DFT results

NaCl-type terbium nitride, -0.8% strain applied along the [111] axis by PBEsol → Fermi velocity averaged over the Fermi surface 0.682 10⁵ m/s, largest single-site spin moment (m_max) 6.021 μ_B [experiment: unstrained TbN (Fm-3m): ordered moment = 7 μB (powder, for Tb, neutron diffraction)]
Sc2InGaN4 (space group P3m1) by GW (G0W0@PBE) → calculated direct gap Eg,dir 2.038 eV
rhombohedral ordered Mg0.6Zn0.4O (space group R-3m, No. 166) by MACE-MPA-0+D3(BJ) (machine-learned potential) → lowest zone-centre optic mode frequency (negative when imaginary) 97.97 cm^-1
cubic MnIr3N (space group Pm-3m, No. 221) by PET-OMat-S (machine-learned potential) (remark: not the ground state) → lowest zone-centre optic mode frequency (negative when imaginary) -177.0 cm^-1